Within r²SCAN, tetragonal Re₂WMoO₁₂ (P4mm) is found to have a theoretical band gap of 0.00 eV. Al3CuS3Te2 (P-62m) (on the lattice of Sc3CuS3Te2) was studied in DFT-LDA, where its theoretical band gap equals 0.00 eV. Within HSE06@PBE, tetragonal InGaAl₂N₄ (I-4) (pressurized to 10 GPa) is found to have a theoretical band gap of 3.65 eV. Within PBE0, trigonal TiPb₂S₆ (P-3m1) (remark: doubtful: the step to a band edge, which was taken from another method's bands, may not hold here) is found to have a theoretical band gap of 1.27 eV. Within revTPSS, Y2InGaN4 (R3m) is found to have a theoretical band gap of 1.07 eV. Measurements on PtO (phase not stated) find a band gap of 1.3 eV (anodic passive film on the metal). tetragonal platinum(II) oxide was studied in TPSS, where its theoretical band gap equals 0.00 eV. In the lab, unstrained Ta (Im-3m) shows a band gap of 0 eV (a metal, no gap). alpha-tantalum (biaxially strained by +1% in the (001) plane) was studied in SCAN, where its theoretical band gap equals 0.00 eV. trigonal Pb₃S₂Se (P31m) was studied in GGA-PBE, where its theoretical band gap equals 1.17 eV. orthorhombic La₂LuTaO₇ (Cmmm) was studied in RPBE, where its theoretical band gap equals 3.12 eV. Within DFT-LDA, orthorhombic TiWIr₃Ni₃ (Pmm2) is found to have a theoretical band gap of 0.00 eV. In the lab, RuSe2 (Pa-3) shows a band gap of 0.9 eV. cubic ruthenium diselenide (Pa-3) was studied in GGA-PBE, where its theoretical band gap equals 0.26 eV. Measurements on GaAl3N4 (alloy, P63mc) find a band gap of 5.2 eV (film, doped, 295 K, photoluminescence). Within GW (G0W0@PBEsol), cubic GaAl₃N₄ (P-43m) is found to have a theoretical band gap of 4.80 eV. Within r²SCAN, a nanosheet of gallium telluride (+3% in-plane biaxial strain) is found to have a theoretical band gap of 1.52 eV. tetragonal CdHgTe₂ (P-4m2) (biaxially strained by +2% in the (100) plane) was studied in GGA-PBE, where its theoretical band gap equals 0.00 eV. Within HSE, tetragonal SrPbHf₂O₆ (P4/mmm) is found to have a theoretical band gap of 4.53 eV. Measurements on unstrained YOF (R-3m) find a band gap of 7.2 eV (powder). rhombohedral yttrium oxyfluoride (biaxially strained by -2.4% in the (0001) plane) was studied in GGA-PBEsol, where its theoretical band gap equals 5.15 eV. A nanosheet of MoSSe (-3% in-plane biaxial strain) was studied in GGA-PBEsol, where its theoretical band gap equals 1.55 eV. Within GGA-PBEsol, a nanosheet of PtPdSe₂S₂ (-0.8% in-plane biaxial strain) is found to have a theoretical band gap of 1.20 eV. Within HSE06@PBE, SnSiO4 (Cmmm) (-1.5% biaxial strain in the (001) plane) is found to have a theoretical band gap of 3.92 eV. In the lab, unstrained HfSiO4 (amorphous) shows a band gap of 6.0 eV. Within r²SCAN, cubic hafnium silicate (F-43m) (biaxially strained by -0.8% in the (001) plane) is found to have a theoretical band gap of 5.35 eV. Within GGA-PBEsol, InAl2P3 (P3m1) (at 6 GPa) is found to have a theoretical band gap of 1.01 eV. tetragonal Zn₄GeSi₃Sb₈ (P-4) was studied in HSE06@PBE, where its theoretical band gap equals 0.75 eV. orthorhombic Sc₃GaN₄ (Cmmm) was studied in GW (G0W0@PBE), where its theoretical band gap equals 1.44 eV. Within optB86b-vdW, trigonal Ti₂AgCu₃ (P3m1) is found to have a theoretical band gap of 0.00 eV.